First-principles data

In2Ga3AsBi4 (Imm2)
functional: DFT (r2SCAN)
remark: metallic, and in good metals electrons carry most of the heat; the lattice part leaves out scattering by electrons, so may be too high
lowest zone-centre optic mode frequency (negative when imaginary): 25.23 cm⁻¹
average lattice thermal conductivity at 300 K: 4.267 W m-1 K-1
isotopically pure lattice thermal conductivity κ_pure at 300 K, averaged over x, y and z: 4.279 W m-1 K-1

RbFeF6 (R-3m)
functional: hybrid DFT (HSE06)
ΔHf: -2.18 eV/atom

Nb-Au compound NbAu (No. 123)
functional: WC
computed energy gap: 0.00 eV

Ba4SeS2Te (No. 47)
functional: hybrid DFT (HSE06)
computed energy gap: 2.64 eV

wurtzite BP (P63mc), +3% uniaxial strain along [11-20]
functional: DFT-PBEsol
mean atomic volume: 11.8 Å3/atom
experimental value: unstrained BP (F-43m): volume = 11.77 Å³/atom (diffraction)

tantalum vanadium germanide TaVGe (No. 69), keeping the TaNbGe lattice
functional: DFT (r2SCAN)
total EPC strength λ: 0.647
electronic mean free path at T = 300 K: 2.272 nm

Hf2ZrSe2Te4 (P3m1)
functional: HSE06+D3(BJ)
electronic DOS in a window of about ±0.2 eV centered on the Fermi energy: 0.135 states/eV per atom
Voigt–Reuss–Hill shear modulus: 29.40 GPa
E_VRH: 69.59 GPa
elastic stiffness coefficient c11: 93.58 GPa
elastic stiffness coefficient c12: 14.16 GPa
elastic stiffness coefficient c13: 14.34 GPa

Ga2Al2AsSb3 (R3m)
functional: DFT (r2SCAN)
mean atomic volume: 27.6 Å3/atom

Sr4PbS5 (I4/m)
functional: DFT (r2SCAN)
remark: without LO-TO splitting
highest optical phonon frequency at Γ: 225 cm⁻¹

barium aluminum indium oxide BaAlInO4 (No. 173)
functional: DFT (r2SCAN)
maximum zone-centre phonon frequency ω_max of the modelled cell: 924.2 cm⁻¹

Hf-Mo-Fe compound Hf2MoFe (No. 225)
functional: DFT (r2SCAN)
lowest zone-centre optic mode frequency (negative when imaginary): 151.3 cm⁻¹

Fr2AuScBr2Cl4 (No. 139)
functional: DFT (r2SCAN)
direction-averaged hole mass mh (harmonic mean): 0.896 m0

W-Fe compound WFe4 (No. 139)
functional: SCAN
electronic DOS in a window of about ±0.2 eV centered on the Fermi energy: 0.564 states/eV per atom
electron spin polarization in an energy window around EF: 21.61 %
largest single-site spin moment (m_max): 2.689 μ_B

Ag4SiGeTe6 (Cm)
functional: PBE0
remark: doubtful: the k-mesh, or the interpolation on it, may be too coarse
computed lowest direct bandgap: 0.606 eV

Ir4P4Te3S (No. 146), (0001) in-plane biaxial strain of -3%
functional: DFT-PBEsol
lowest zone-centre optic mode frequency (negative when imaginary): 114.8 cm⁻¹

magnesium selenide MgSe2 (No. 12)
functional: hybrid DFT (HSE06)
remark: doubtful: it includes the strain energy of another functional's geometry
ΔHf: -0.84 eV/atom

Ta-W compound Ta3W2 (No. 139)
functional: DFT-PBEsol
ΔHf: -0.09 eV/atom

Ti-Pd-Ag compound Ti4PdAg3 (No. 123)
functional: MACE-MPA-0 (machine-learned potential)
remark: without LO-TO splitting
highest optical phonon frequency at Γ: 227 cm⁻¹

Gd2Mn2Si5Ge (No. 38)
functional: optB88-vdW+U
computed energy gap: 0.00 eV

Cs2LiAg3F6 (C2)
functional: DFT (LDA)
computed energy gap: 1.08 eV

rubidium lithium iridium fluoride Rb2LiIrF6 (No. 225)
functional: DFT (r2SCAN)
computed lowest direct bandgap: 2.759 eV

zirconium nitride Zr3N2 (No. 166), pressure: 4.5 GPa
functional: HISS
computed energy gap: 0.00 eV

Y2SbO2 (No. 139)
functional: SevenNet-l3i5 (machine-learned potential)
remark: without LO-TO splitting
highest optical phonon frequency at Γ: 506 cm⁻¹

L12 Pt3Pb (No. 221)
functional: PET-MAD-S 1.6 (machine-learned potential)
lowest zone-centre optic mode frequency (negative when imaginary): 76.02 cm⁻¹